1. HfCs$_{2}$Cl$_{6}$ in Fm$\bar{3}$m: HSE03 theoretical band gap 5.35 eV; vs observed: optical gap = 5.6 eV (powder, photoluminescence excitation maximum of the intrinsic 375 nm emission)
2. Ga2AlP2As in Imm2: PBEsol (remark: without LO-TO splitting) highest zone-center phonon frequency 427 cm-1
3. AlIn$_{7}$P$_{3}$Sb$_{5}$ in P3m1, biaxially strained by +2.4% in the (0001) plane, cell otherwise fixed: HSEsol theoretical band gap 0.00 eV
4. Al$_{4}$Sb$_{3}$As in Amm2, (001) plane strained biaxially by +1.6%: PET-OMAD-S (machine-learned potential) volume 27.9 Å³/atom
5. PtLu$_{2}$Li in Fm$\bar{3}$m, constrained to the LiSc$_{2}$Pt lattice: SCAN density of states within about 0.2 eV of the Fermi level 0.584 states/eV per atom, mean Fermi velocity 3.342 10⁵ m/s
6. KNO$_{3}$ in R3m, uniaxial strain ε = +2% along [1$\bar{1}$00]: LDA (remark: doubtful: it relaxed to a cell whose proportions differ from the given one's by over 8%) energy relative to the unstrained cell 0.622 meV/atom, uniaxial stress, positive in tension 0.812 GPa
7. beta-Sn$_{3}$N$_{4}$, uniaxial ε_[0001] = +1.5%, ε$_{⊥}$ = 0: r2SCAN energy relative to the unstrained cell 3.252 meV/atom, uniaxial stress, positive in tension 4.036 GPa
8. L12 TaIr3 in Pm-3m: r2SCAN bulk modulus 339 GPa
9. Cd2SSe in P3m1, +1.5% uniaxial strain along [0001]: PBEsol volume 26.4 Å³/atom
10. wurtzite CuH, (10$\bar{1}$0) plane strained biaxially by +2%: CHGNet 0.3.0 (machine-learned potential) (remark: without LO-TO splitting) highest zone-center phonon frequency 1176 cm-1
11. FeLiAs in P4/nmm, ferromagnetic order: PBEsol density of states within about 0.4 eV of the Fermi level 0.634 states/eV per atom, spin polarisation near the Fermi level -25.75 %, largest spin moment on one atom 0.316 μB
12. Sc2AlInN4 in Pmm2, -1.6% biaxial strain in the (001) plane: PBEsol longest distance from N to its first shell of neighbours 2.335 Å, strain normal to the (001) plane 0.930 %
13. aragonite-type LaBO$_{3}$: PBEsol theoretical band gap 4.74 eV
14. GaInSe$_{3}$ in P6$_{3}$/mmc: r2SCAN volume 24.9 Å³/atom
15. SnOsO in Pmn2$_{1}$, (001) plane strained biaxially by +2.4%: PBEsol (remark: doubtful) hole mass (harmonic mean over directions) 2.554 m_e
16. Ni$_{6}$MoNb in P$\bar{6}$m2, external pressure of 2.5 GPa: PBEsol volume 11.6 Å³/atom
17. SbS in P63/mmc: SevenNet-0 (machine-learned potential) formation energy 0.05 eV/atom
18. Cd$_{4}$Te$_{3}$Se in P$\bar{4}$3m, (111) plane strained biaxially by -3%: PET-OMAD-S (machine-learned potential) volume 31.6 Å³/atom
19. Cd4SSeTe2 in Pm: PET-OMat-S+D3(BJ) (machine-learned potential) lowest optical phonon at the zone centre (negative if imaginary) 16.39 cm⁻¹
20. Cd$_{7}$S$_{5}$Se$_{2}$ in R3m: PET-MAD-S 1.6+D3(BJ) (machine-learned potential) elastic constant C44 12.36 GPa
21. GeSi$_{5}$N$_{8}$ in R$\bar{3}$m, biaxially strained by +1.5% in the (0001) plane, cell otherwise fixed: mBJ theoretical band gap 3.60 eV
22. Hg$_{5}$Se$_{2}$Te$_{3}$ in C2, (001) plane strained biaxially by -3%: PBE longest distance from Hg to its first shell of neighbours 2.866 Å, strain normal to the (001) plane 3.505 %
23. CdI2-type HfSe$_{2}$, (0001) plane strained biaxially by +1.5%: LAK theoretical band gap 0.78 eV; vs observed: unstrained HfSe2 (CdI2 type, P-3m1): band gap = 1.13 eV (indirect, optical absorption)
24. cubic Laves phase Al$_{2}$La, external pressure of 4.5 GPa: PBEsol lattice constant a 7.911 Å, density 5.174 g/cm³, mean distance to the nearest neighbour 2.958 Å, shortest distance from La to its first shell of neighbours 3.280 Å, longest distance from La to its first shell of neighbours 3.426 Å, change in volume -5.499 %; vs observed: Al2La (C15 (Cu2Mg type), Fd-3m) at ambient pressure: a = 8.18 Å (diffraction); Al2La (Fd-3m) at ambient pressure: density = 4.74 g/cm³ (X-ray density)